Computed values

According to MACE-MPA-0 (machine-learned potential), SnSiO₄ (space group Cmmm, orthorhombic) (+3% biaxial strain in the (010) plane) has a strain energy of 36.03 meV atom⁻¹ and an average in-plane normal stress (+ tensile, − compressive) of 17.51 GPa.
At the PET-MAD-S 1.6 (machine-learned potential) level, TaCu (space group R-3m, rhombohedral) (+2.25% biaxial strain in the (0001) plane) shows a V/N of 15.7 Å³/atom.
According to r2SCAN+rVV10, LaTaO4 (space group Cmc21) has a computed Eg^dir of 4.032 eV.
At the GW (G₀W₀@PBEsol) level, HfTi₃O₈ (space group P-4m2, tetragonal) (+6.75% shear strain between [110] and [001]) (remark: doubtful: the cells may differ in a second way, such as a distortion that only some of them made, so their differences needn't come from the stated change) shows a computed bandgap energy of 3.83 eV.
According to PET-MAD-S 1.6 (machine-learned potential), InAlPBi (space group R3m, rhombohedral) has a bulk modulus K of 51 GPa.
According to DFT (PBE), Mg₂Cd₂Se₃Te (space group Cm, monoclinic) (+2.4% biaxial strain in the (001) plane) has a strain energy of 5.431 meV atom⁻¹ and an average in-plane normal stress (+ tensile, − compressive) of 1.215 GPa.
According to PET-OMAD-S (machine-learned potential), Ti5V2C2N5 (space group R3m) has a V/N of 9.2 Å³/atom.
According to MACE-MPA-0 (machine-learned potential), YLuO₃ (space group P3m1, trigonal) has a V/N of 13.3 Å³/atom.
At the PET-OMat-S (machine-learned potential) level, TiCoGe (space group P-62m) (+2.4% biaxial strain in the (11-20) plane) shows a V/N of 14.1 Å³/atom.
According to DFT (PBE), Ga₄PAs₃ (space group I-42m, tetragonal) (-4.5% biaxial strain in the (001) plane) has a hole eff. mass (directional harmonic avg.) of 0.104 m_0, a strain energy of 36.95 meV atom⁻¹ and an average in-plane normal stress (+ tensile, − compressive) of -5.974 GPa.
At the PBE0@PBE level, WPbO₄ (space group Pnna, orthorhombic) shows a computed bandgap energy of 4.07 eV. In experiments on WPbO4 (scheelite, I41/a), the band gap is 3.9 eV.
According to PBE0@PBE, Al₅InSb₄As₂ (space group Cm, monoclinic) has a computed bandgap energy of 1.76 eV.
According to PET-OMat-S (machine-learned potential), V2Al (space group P42/mnm) (-2.4% biaxial strain in the (001) plane) has a V/N of 13.7 Å³/atom.
At the PBE+SOC level, AlBNP (space group R3m, rhombohedral) shows a computed Eg^dir of 1.751 eV.
According to DFT (PBEsol), BaWSb₂ (space group I4/mmm, tetragonal) (on the lattice of BaCrSb2) (remark: doubtful) has an electronic DOS in a window of about ±0.2 eV centered on the Fermi energy of 0.437 states/eV per atom.
According to DFT (PBE), CuAu-type NbIr has a V/N of 16.0 Å³/atom. Experiment gives it a volume of 15.67 Å³/atom (diffraction).
At the r2SCAN meta-GGA level, HfWN₂ (space group P4/mmm, tetragonal) shows an electronic DOS in a window of about ±0.2 eV centered on the Fermi energy of 0.492 states/eV per atom and a mean Fermi speed of 6.113 10⁵ m/s.
At the r2SCAN+rVV10 level, LaOBiTe2 (space group P4/nmm) shows a bulk modulus K of 54 GPa.
According to r2SCAN meta-GGA, palladium (space group Fm-3m, cubic) has a V/N of 15.0 Å³/atom. As measured, it has a volume of 14.75 Å³/atom (diffraction).
At the revTPSS level, Mg₃Ga₂N₄ (space group C2/c, monoclinic) shows a hole eff. mass (directional harmonic avg.) of 0.349 m_0.
At the DFT (PBE) level, TiMoRh₃Co₃ (space group P4mm, tetragonal) (+1.6% biaxial strain in the (001) plane) shows an electronic DOS in a window of about ±0.2 eV centered on the Fermi energy of 0.873 states/eV per atom.
According to DFT (PBE), Ti₄H₅ (space group P-42m, tetragonal) has an electronic DOS in a window of about ±0.2 eV centered on the Fermi energy of 0.577 states/eV per atom.
At the HSE06@PBE level, a nanosheet of diantimony trisulfide (+1.5% biaxial strain in its plane) shows a computed bandgap energy of 1.72 eV.
At the DFT (PBEsol) level, 15R-SiC (space group R3m) shows a static dielectric constant of 10.6. When it is measured, the static permittivity is 9.7 (15R, in the basal plane).
At the GFN1-xTB (tight binding) level, TiMo₂ReS₈ (space group Imm2, orthorhombic) (+1% uniaxial strain along [100]) (remark: doubtful: it relaxed to a cell whose proportions differ from the given one's by over 8%) shows an electronic DOS in a window of about ±0.4 eV centered on the Fermi energy of 0.286 states/eV per atom, a strain energy of 0.629 meV atom⁻¹ and a uniaxial stress (+ tensile, − compressive) of 1.159 GPa.
At the r2SCAN meta-GGA level, trilithium tantalate (space group Pmn2₁, orthorhombic) (remark: doubtful: it includes the strain energy of another functional's geometry) shows an E_form of -2.71 eV per atom.
According to PET-MAD-S 1.6 (machine-learned potential), CsY2CuS4 (space group Cmcm) has a lowest ω_opt(Γ) (< 0 if imaginary) of 54.89 cm^-1.
At the r2SCAN+rVV10 level, B₂NP (space group P-6m2, hexagonal) (at 1.5 GPa) shows a V/N of 12.6 Å³/atom.
At the EAM (force field) level, C15 TiCo₂ shows a V/N of 13.1 Å³/atom. When TiCo2 (Fd-3m) is measured, the volume is 12.55 Å³/atom (diffraction).
At the DFT (PBE) level, NbRu (space group P4/mmm) (at 15 GPa) (remark: doubtful: the average over energy may be far from the value at the Fermi level itself, and can even change the other way) shows an electronic DOS in a window of about ±0.2 eV centered on the Fermi energy of 1.097 states/eV per atom.
According to PET-OMAD-S (machine-learned potential), C15 LaNi₂ (-1.5% biaxial strain in the (001) plane) (remark: without LO-TO splitting) has an ω_max(Γ) of 239 cm^-1.
According to DFT (PBE), SnSi3 (space group Pmma) (+4.5% uniaxial strain along [010]) has a V/N of 24.1 Å³/atom.